Calculated properties

We ran HSE06@PBE on tetragonal ZrO2 and found that its calculated band gap is 6.10 eV. In experiments on ZrO2 (P42/nmc), the band gap is 5.8 eV (tetragonal).

We ran DFT (PBEsol) on Zn2SeS (space group P-4m2) (biaxially strained by +2% in the (001) plane) and found that its energy relative to the unstrained cell is 3.940 meV/atom and its mean in-plane stress, positive in tension is 1.596 GPa.

We ran rev-vdW-DF2 on SnPbSSe (space group P3m1) and found that its volume is 33.4 Å³/atom.

When molybdenum titanium nitride (MoTiN2) (space group R3m) is calculated with WC, the density of states within about 0.2 eV of the Fermi level is 0.545 states/eV per atom and the mean Fermi velocity is 2.398 10⁵ m/s.

When sodium thallium zinc fluoride (NaTlZn2F6) (space group Pmm2) (7.5 GPa) is calculated with DFT (PBEsol) (remark: doubtful), the hole mass (harmonic mean over directions) is 1.211 m_e.

We ran DFT (PBEsol) on LiCuB2C2 (space group Imm2) (+1.6% uniaxial strain along [001], other dimensions held) and found that its energy relative to the unstrained cell is 3.264 meV/atom and its uniaxial stress, positive in tension is 8.364 GPa.

When Sc3YB2N6 (space group Cm) (-3% biaxial strain in the (100) plane) is calculated with DFT (PBEsol), the volume is 13.9 Å³/atom.

When TiPO4 (space group Cmcm) (biaxially strained by -0.5% in the (010) plane) is calculated with DFT (PBEsol), the lattice constant a is 5.454 Å, the lattice constant b is 8.069 Å, the lattice constant c is 5.792 Å, the density is 3.722 g/cm³, the mean distance to the nearest neighbour is 1.619 Å and the shortest distance from O to its first shell of neighbours is 1.532 Å. Measurements on TiPO4 (Cmcm) find a = 5.298, b = 7.911, c = 6.347 Å (diffraction, on the paper's own axes).

We ran DFT (PBEsol) on NbTi3Si2Ge2 (space group Pmmm) (at 2.5 GPa) and found that its volume is 14.9 Å³/atom.

We ran DFT (PBEsol) on SrSbP (space group P4/nmm) (remark: without LO-TO splitting) and found that its highest zone-center phonon is 354 cm-1.

We ran HSE06@PBE on SnSi2O6 (space group C222) (with the lattice vectors of GeSi2O6) and found that its calculated smallest direct gap is 5.134 eV.

When SnSiGe2 (space group P63mc) (biaxially strained by +1.6% in the (0001) plane) is calculated with DFT (PBEsol), the lattice constant a is 4.189 Å, the lattice constant c is 13.47 Å, the density is 4.738 g/cm³, the mean distance to the nearest neighbour is 2.496 Å, the shortest distance from Ge to its first shell of neighbours is 2.433 Å and the longest distance from Ge to its first shell of neighbours is 2.640 Å.

When GaAl2P3 (space group P3m1) is calculated with DFT (PBE) (remark: without LO-TO splitting), the highest zone-center phonon is 433 cm-1.

We ran PBE+U on gadolinium nickel platinum carbide (Gd4Ni2PtC5) (space group C2/m) and found that its magnetic moment is 2.41 μB/atom.

We ran SevenNet-l3i5 (machine-learned potential) on NbSiO4 (space group Cmmm) and found that its shear modulus (Hill average) is 124.7 GPa and its Young's modulus (Hill average) is 323.1 GPa.

When lithium carbide (LiC) (space group Immm) (biaxially strained by -0.75% in the (100) plane) is calculated with DFT (PBE), the lowest optical phonon at the zone centre (negative if imaginary) is 285.5 cm⁻¹, the mean electronic relative permittivity is 3.331 and the long-wavelength refractive index (mean over directions) is 1.825.

When IrPtNiAl3 intermetallic (space group P4mm) is calculated with DFT (PBEsol) (remark: doubtful: the average over energy may be far from the value at the Fermi level itself, and can even change the other way), the density of states within about 0.2 eV of the Fermi level is 0.314 states/eV per atom.

We ran r2SCAN meta-GGA on AlSiGeNbO8 (space group I-4m2) and found that its volume is 10.1 Å³/atom.

When rubidium lanthanum fluoride (RbLaF4) (space group R-3m) (biaxially strained by +0.8% in the (0001) plane) is calculated with DFT-LDA, the energy relative to the unstrained cell is 0.496 meV/atom and the mean in-plane stress, positive in tension is 0.972 GPa.

When Cr2SiO4 (space group Fddd) (ε_[001] = +1.5%, uniaxial) is calculated with DFT-LDA, the magnetic moment is 0.00 μB/atom.

We ran DFT (PBEsol) on Hf8N5 (space group P-4m2) and found that its density of states within about 0.4 eV of the Fermi level is 0.431 states/eV per atom.

When BN (space group Fmm2) is calculated with DFT (PBE), the calculated smallest direct gap is 4.501 eV. As measured, BN (hexagonal layered, P63/mmc) has a smallest direct gap of 6.36 eV (film, 300 K, photocurrent excitation spectroscopy).

We ran MS2 on InAl2N3 (space group Cm) (+3% biaxial strain in the (010) plane) and found that its calculated band gap is 1.33 eV.

We ran GW (G₀W₀@PBE) on magnesium hafnium oxide (MgHfO3) (space group P4mm) (with the lattice vectors of MgTiO3) and found that its calculated smallest direct gap is 3.887 eV.

When AlB5N6 (space group Amm2) (4.5 GPa) is calculated with GFN1-xTB (tight binding), the calculated band gap is 0.58 eV.

We ran DFT (PBE) on zinc-blende GaSb (space group F-43m) (-2.4% uniaxial strain along [001]) and found that its calculated band gap is 0.00 eV. Experimentally, unstrained GaSb (sphalerite, F-43m) has a band gap of 0.68 eV (298 K).

When ZnGeN2 (space group R3m) is calculated with PBE+D3(BJ), the density is 5.896 g/cm³, the mean distance to the nearest neighbour is 1.880 Å, the lattice constant a is 3.197 Å, the lattice constant c is 15.84 Å and the mean distance from the Ge site to its first shell of neighbours is 1.785 Å.

When Fe5Ni intermetallic (space group C2/m) (ε_[010] = +2.4%, uniaxial) is calculated with DFT (PBE), the magnetic moment is 2.27 μB/atom.

We ran r2SCAN meta-GGA on vanadium selenide (V2Se5) (space group I4/mmm) and found that its formation energy is -0.24 eV/atom.

We ran SCAN on rock-salt ScSb (space group Fm-3m) and found that its density of states within about 0.2 eV of the Fermi level is 0.150 states/eV per atom and its mean Fermi velocity is 6.747 10⁵ m/s.

When Ti2S3Te (space group P3m1) (biaxially strained by -1% in the (0001) plane) is calculated with DFT-LDA, the density of states within about 0.2 eV of the Fermi level is 0.685 states/eV per atom.

When LaTiSO6 (space group P312) is calculated with MACE-MPA-0 (machine-learned potential), the volume is 12.2 Å³/atom.